Calculated properties

When lanthanum yttrium sulfide (LaYS$_3$) (P3m1) (+1% uniaxial strain parallel to [11-20]) is calculated with LDA, the volume is 23.5 Å³/atom.
We ran BLYP on wurtzite CdS (P63mc) and found that its volume is 27.5 Å³/atom. Measurements on it find a volume of 25.12 Å³/atom (diffraction).
When PbSrTiSnO$_6$ (P4/mmm) is calculated with SevenNet-0 (machine-learned potential), the volume is 13.2 Å³/atom.
We ran WC on Pd$_3$Ni$_3$GeSi$_2$ (P-6) ((0001)-plane biaxial strain: -3%) and found that its volume is 12.5 Å³/atom.
We ran r2SCAN on Zr2CS MAX phase (P63/mmc) (+2.4% biaxial strain in the (11-20) plane) and found that its volume is 16.1 Å³/atom. Experimentally, unstrained Zr2CS (P63/mmc) has a volume of 15.12 Å³/atom (diffraction).
We ran PET-OMat-S (machine-learned potential) on intermetallic PdAu$_3$ (I4/mmm) (+1.5% uniaxial strain parallel to [001]) and found that its volume is 17.2 Å³/atom.
When CoNiGeSi (P21) is calculated with PET-OMat-S (machine-learned potential), the volume is 11.9 Å³/atom.
We ran MACE-MPA-0 (machine-learned potential) on NaLiTa$_2$O$_6$ (sodium lithium tantalum oxide) (R32) and found that its volume is 11.6 Å³/atom.
When ordered Ge$_{0.5}$Si$_{0.5}$O$_2$ (C222$_1$) ((010)-plane biaxial strain: +0.5%) is calculated with PBEsol, the volume is 14.7 Å³/atom.
We ran revPBE on InAlN2 (R3m) and found that its volume is 13.5 Å³/atom.
When HfTa$_2$N$_3$ (hafnium tantalum nitride) (P-3m1) is calculated with MACE-MPA-0 (machine-learned potential), the volume is 11.2 Å³/atom.
When ordered Si$_{0.625}$Ge$_{0.375}$ (P-43m) ((110)-plane biaxial strain: -1%) is calculated with Tersoff (force field), the volume is 20.6 Å³/atom.
When O2-lithium cobalt dioxide (P6$_3$mc) is calculated with MACE-MPA-0 (machine-learned potential), the volume is 8.5 Å³/atom. In the lab, LiCoO2 (R-3m) shows a volume of 8.04 Å³/atom (298 K, diffraction).
We ran LDA on ordered Sb$_2$S$_{1.5}$Te$_{1.5}$ (C2/m) ((001)-plane biaxial strain: -1%) and found that its volume is 27.9 Å³/atom.
When LaBiGa2O6 (I-42m) is calculated with PBEsol, the volume is 11.6 Å³/atom.
We ran GFN1-xTB (tight binding) on In$_4$As$_3$N (P-43m) and found that its volume is 24.6 Å³/atom.
We ran PET-OMAD-S (machine-learned potential) on ordered Hf$_{0.25}$Ti$_{0.75}$Si (Pm) ((001)-plane biaxial strain: -0.75%) and found that its volume is 15.0 Å³/atom.
We ran PBEsol on intermetallic CoAgCu$_3$ (I4mm) ((001)-plane biaxial strain: -0.8%) and found that its volume is 12.2 Å³/atom.
When ZrTi6N7 (C2/m) (-0.8% biaxial strain in the (001) plane) is calculated with PET-OMAD-S (machine-learned potential), the volume is 9.6 Å³/atom.
When ordered Hg$_{0.25}$Zn$_{0.75}$S (Pm) (at 6 gigapascals) is calculated with PET-MAD-S 1.6+D3(BJ) (machine-learned potential), the volume is 19.3 Å³/atom.
When intermetallic Y$_2$Zn$_{17}$ (R-3m) is calculated with PBEsol, the volume is 15.2 Å³/atom. Experimentally, it has a volume of 16.07 Å³/atom (diffraction).
When cubic silver tantalate is calculated with PBEsol, the volume is 12.4 Å³/atom. When AgTaO3 (R3c) is measured, the volume is 12.10 Å³/atom (diffraction).
We ran PET-OMat-S (machine-learned potential) on TaMoCSi (R3m) and found that its volume is 13.6 Å³/atom.
We ran MACE-MPA-0 (machine-learned potential) on Sn$_2$CSi$_5$ (Cm) and found that its volume is 20.2 Å³/atom.